| Crystal | Space group | System | Functional | Result | measured |
|---|---|---|---|---|---|
| Cu3AgZn | C2/c | - | PET-OMat-S (machine-learned potential) | energy of formation 0.01 eV/atom | - |
| W<sub>3</sub>S<sub>2</sub>Te<sub>4</sub> | P3m1, #156 | - | rev-vdW-DF2 | volume 23.4 Å³/atom | - |
| NbCo<sub>4</sub>Al<sub>3</sub> | I4/mmm, #139 | biaxial ε<sub>∥</sub> = +1%, (001) plane | MACE-MPA-0 (machine-learned potential) | energy relative to the unstrained cell 1.260 meV/atom; mean in-plane stress, positive in tension 1.701 GPa | - |
| AlN | Fm-3m | -1.5% uniaxial strain along [001] | PBEsol | calculated smallest direct gap 5.713 eV | AlN (F-43m): smallest direct gap 5.93 eV (film, spectroscopic ellipsometry) |
| NbRuSi | Pnma, #62 | - | r2SCAN | density 8.333 g/cm³; mean distance to the nearest neighbour 2.499 Å; lattice constant a 6.347 Å; lattice constant b 3.842 Å; lattice constant c 7.259 Å; mean distance from the Nb site to its 16 nearest neighbours 2.993 Å | - |
| Ti2Pt2Se5Te3 | P3m1 | - | rev-vdW-DF2 | energy of formation -0.66 eV/atom | - |
| NbWGe<sub>2</sub>Si<sub>2</sub> | C2/m, #12 | pressurized to 10 GPa | v2-sregTM | density of states within about 0.2 eV of the Fermi level 0.244 states/eV per atom | - |
| C<sub>3</sub>HITe<sub>3</sub> | P2<sub>1</sub>/c, #14 | pressurized to 4 GPa | r2SCAN+D4+SOC | calculated band gap 0.61 eV | - |